## YSc₂In₂N₅ [C2/m]
DFT (PBE) results
volume: 13 Å^3/atom

## AuAl [P2₁/m]
DFT (PBE) results
volume: 18 Å^3/atom

## WO2 [P21/c]
DFT (PBEsol) results
volume: 10 Å^3/atom
measured: volume 11.09 Å³/atom (diffraction)

## CdTl₃InAs₄Se [R3m]
DFT (PBE) results
volume: 31 Å^3/atom